Sc3V13C14 (space group R32, #155) | r²SCAN | shear modulus of elasticity 173 GPa | Young's modulus (Y) 416 GPa
Mg2Ti3Pt21Cu2(0001) (space group R-3m, #166), slab: large | RPBE | adsorption energy of atomic hydrogen at the GGA-RPBE level -0.37 eV | OH adsorption energy using the revised PBE functional of Hammer, Hansen and Nørskov 0.81 eV | RPBE adsorption energy of H relative to that of OH -1.18 eV
Ti2Ta3Ni13Te2 (space group P-4m2, #115) | r²SCAN | shear modulus of elasticity 40 GPa | Young's modulus (Y) 100 GPa
Co2Sc3AlO8 (space group P4_332, #212) | r2SCAN+U | shear modulus of elasticity 79 GPa | Young's modulus (Y) 206 GPa
TcGe(201) (space group P2_13, #198) | r²SCAN | vacuum work function 4.6 eV
BaAuSb (space group P6_3/mmc, #194) | r²SCAN | V/N 31 Å3/atom; vs measured: volume 30.26 Å³/atom (293 K, diffraction)
CdF2·H2O (space group C2, #5) | r2SCAN+rVV10 | formation energy -1.7 eV per atom
barium disilicate (space group Pnma, #62) | a search for surface states (r2SCAN) | calculated in-gap extent of occupied surface states above the bulk VBM 0.19 eV
MgNiIr5CdB2 (space group P2/m, #10) | HSE | calculated density 14.98 g cm⁻³ | energy relative to competing phases 40 meV/atom
AgMgGe22O46 (space group P2/m, #10) | r2SCANh | V/N 10 Å3/atom
Sc2TeS (space group R-3m) | r²SCAN | net magnetization 0.0 Bohr magnetons per atom
Au3TaTe4 (space group P-43m, #215) | r2SCAN+rVV10 | calculated energy band gap 1.4 eV
Lu3As5O12(11-20) (space group R3, #146) | r²SCAN (remark: may be polar) | surface energy σ 0.8 J m⁻²
CuMgZnTe3 (space group C2/m) | r2SCAN+rVV10 | formation energy -0.5 eV per atom
MgTlAs (space group P4/nmm, #129) | r²SCAN | net magnetization 0.0 Bohr magnetons per atom
Na2S (space group Pnma) | r²SCAN | calculated density 2.04 g cm⁻³ | energy relative to competing phases 35 meV/atom | cohesive energy 2.94 eV per atom; vs measured: Na2S (Fm-3m): density 1.856 g/cm³ (293 K), cohesive energy 2.94 eV per atom (heats of formation)